Computed values

crystal & space group & system & theory & remark & result & measured \\
\hline
LiTlO2 & I41/amd & element: Li & PBEsol, harmonic & - & softest optical mode frequency at q = 0 in GGA-PBEsol (negative if unstable) 37 cm⁻¹; highest Γ-point phonon frequency without LO-TO splitting (PBEsol) 443 cm⁻¹; lowest cell-doubling zone-boundary phonon frequency from PBEsol (imaginary frequencies given as negative) -17 cm⁻¹; PBEsol highest phonon frequency ω_max 526 cm⁻¹ & - \\
In3SbTe2 (IST) & P-3m1 & - & r2SCAN+rVV10, for the best-conducting or the mean polarisation & - & lowest plasmon energy for the most conductive or the average polarisation 14.16 eV & - \\
Ti5N4H & R-3m & - & linear response in r2SCAN & - & electron-phonon coupling constant λ 0.90 & - \\
enargite-type copper thiophosphate & - & - & r2SCAN+rVV10 & - & mean atomic volume 16.9 A^3/atom & volume = 17.52 Å³/atom (diffraction) \\
Yb4Rh7P6 & Im-3m & - & r²SCAN & - & density 9.92 g/cm^3; ΔE vs. competing phases 77 meV per atom; cohesive energy of the solid 5.03 eV per atom; total DOS at the Fermi energy 1.29 per eV per atom & - \\
HfTe4 & P4/nmm & - & r2SCAN, for the best-conducting or the mean polarisation & - & lowest plasmon energy for the most conductive or the average polarisation 17.94 eV & - \\
WFeP2 & P63/mmc & - & r²SCAN & - & enthalpy of formation -0.41 eV per atom & - \\
LiRhBeAl & F-43m & - & PBEsol with the coupling to phonons & - & γ 4.84 mJ/(mol K²) & - \\
Ra(ClO2)2 & C2/m & - & r²SCAN & - & density 4.63 g/cm^3; ΔE vs. competing phases 391 meV per atom; cohesive energy of the solid 3.07 eV per atom & - \\
AlB2P3O12 & C2 & - & r2SCAN, of the electrons alone, at long wavelengths & - & optical refractive index 1.547; Δn 0.007 & - \\
Cs11Lu5W12O49 & R3m & - & r²SCAN & - & magnetization M 0.00 Bohr magnetons per atom & - \\
MnF4 & I41/a & temperature: 300 & Boltzmann equation in r2SCAN+U & without scattering by spins & average κ_lat (r2SCAN+U, 300 K) 2.56 W/m-K; lowest directional κ_L at 300 K (r2SCAN+U, phonon BTE) 0.98 W/m-K & - \\